At the PBEsol level, ZnNiLa2 (Amm2) (at 6 GPa) shows a cell parameter a of 4.270 Å, a b-axis lattice constant of 3.688 Å, a lattice parameter c of 10.79 Å, a crystal density of 7.852 g cm⁻³, a ⟨d_NN⟩ of 2.708 Å and a min. Ni–1NN distance of 2.480 Å. According to r²SCAN, Ti2TaMo3 (Cmmm) has a cell parameter a of 4.527 Å, a b-axis lattice constant of 13.38 Å, a lattice parameter c of 3.179 Å, a crystal density of 9.735 g cm⁻³, a ⟨d_NN⟩ of 2.722 Å and a min. Ta–1NN distance of 2.756 Å. Measurements on TaC (Fm-3m) find a = 4.455 Å (cubic) and a density of 14.5 g/cm³ (cubic, 293 K). At the r²SCAN level, cubic tantalum carbide shows a cell parameter a of 4.463 Å, a crystal density of 14.42 g cm⁻³, a ⟨d_NN⟩ of 2.231 Å and an avg. distance from Ta to its 6 NNs of 2.231 Å. At the r²SCAN level, CuPt-ordered Ga2PAs (+1% biaxial strain in the (0001) plane) shows a cell parameter a of 3.968 Å, a lattice parameter c of 19.18 Å, a crystal density of 4.674 g cm⁻³, a ⟨d_NN⟩ of 2.393 Å, a min. As–1NN distance of 2.439 Å and a d_max from As to its first coordination shell of 2.453 Å. At the r²SCAN level, RuV5 (Cmmm) shows a cell parameter a of 4.230 Å, a b-axis lattice constant of 8.945 Å, a lattice parameter c of 4.167 Å, a crystal density of 7.493 g cm⁻³ and a ⟨d_NN⟩ of 2.558 Å. Experimentally, unstrained Cu2CdSnSe4 (tetragonal, I-42m) has a = 5.834 Å and a density of 5.75 g/cm³ (experimental). According to r²SCAN, stannite-type copper cadmium tin selenide (+1.5% uniaxial strain along [001]) has a cell parameter a of 5.818 Å, a lattice parameter c of 11.64 Å, a crystal density of 5.681 g cm⁻³, a ⟨d_NN⟩ of 2.474 Å, a min. Cd–1NN distance of 2.661 Å and a d_max from Cd to its first coordination shell of 2.661 Å. At the HSE06 level, AgCr2BiF8 (I422) shows a cell parameter a of 5.665 Å, a lattice parameter c of 10.74 Å, a crystal density of 5.522 g cm⁻³ and a ⟨d_NN⟩ of 2.056 Å. At the r²SCAN level, Cd3PBrI2 (Pm) shows a cell parameter a of 7.223 Å, a b-axis lattice constant of 4.436 Å, a lattice parameter c of 7.762 Å, a crystal density of 4.688 g cm⁻³, a ⟨d_NN⟩ of 2.638 Å and a β (conventional cell) of 91.28 degrees. At the r²SCAN level, Cu4Ca4SbAs3 (I4mm) (at 5 GPa) shows a cell parameter a of 5.863 Å, a lattice parameter c of 13.28 Å, a crystal density of 5.537 g cm⁻³, a ⟨d_NN⟩ of 2.676 Å, a min. Ca–1NN distance of 2.859 Å and a d_max from Ca to its first coordination shell of 3.396 Å. At the r²SCAN+D3(BJ) level, Pt2TiS2Se4 (P3m1) (at 1 GPa) shows a cell parameter a of 3.610 Å, a lattice parameter c of 16.22 Å, a crystal density of 7.419 g cm⁻³, a ⟨d_NN⟩ of 2.469 Å, a min. Ti–1NN distance of 2.438 Å and a d_max from Ti to its first coordination shell of 2.585 Å. When unstrained Ag2BaSiSe4 (tetragonal, I-42m) is measured, a = 7.066, c = 8.233 Å and the density is 5.631 g/cm³ (calculated from X-ray cell). At the HSE06 level, Ag2BaSiSe4 (I-42m) (+1.5% biaxial strain in the (001) plane) shows a cell parameter a of 7.205 Å, a lattice parameter c of 8.252 Å, a crystal density of 5.404 g cm⁻³, a ⟨d_NN⟩ of 2.539 Å, a min. Ba–1NN distance of 3.415 Å and a d_max from Ba to its first coordination shell of 3.453 Å. According to r²SCAN, SnSi3 (Pmmn) has a cell parameter a of 4.032 Å, a b-axis lattice constant of 8.080 Å, a lattice parameter c of 5.750 Å, a crystal density of 3.598 g cm⁻³, a ⟨d_NN⟩ of 2.403 Å and an avg. distance from Sn to its 4 NNs of 2.585 Å. At the PBEsol level, VCo (Pm-3m) shows a cell parameter a of 2.856 Å, a crystal density of 7.828 g cm⁻³ and a ⟨d_NN⟩ of 2.474 Å. According to r²SCAN, PdSrO3 (C2/m) (+2% biaxial strain in the (010) plane) has a cell parameter a of 9.867 Å, a b-axis lattice constant of 5.364 Å, a lattice parameter c of 5.442 Å, a crystal density of 5.764 g cm⁻³, a ⟨d_NN⟩ of 2.126 Å and a min. Pd–1NN distance of 2.001 Å. In experiments on NiGe (Pnma), a = 5.4, b = 3.45, c = 5.85 Å (powder, X-ray diffraction, on the paper's own axes). According to r²SCAN, orthorhombic nickel germanide (-1.5% uniaxial strain along [010]) has a cell parameter a of 5.331 Å, a b-axis lattice constant of 3.413 Å, a lattice parameter c of 5.832 Å, a crystal density of 8.221 g cm⁻³, a ⟨d_NN⟩ of 2.325 Å and a min. Ni–1NN distance of 2.325 Å. According to PBEsol, SnAg2Au (C2/m) has a cell parameter a of 5.831 Å, a b-axis lattice constant of 5.834 Å, a lattice parameter c of 4.291 Å, a crystal density of 12.09 g cm⁻³, a ⟨d_NN⟩ of 2.916 Å and an avg. distance from Au to its 12 NNs of 2.956 Å.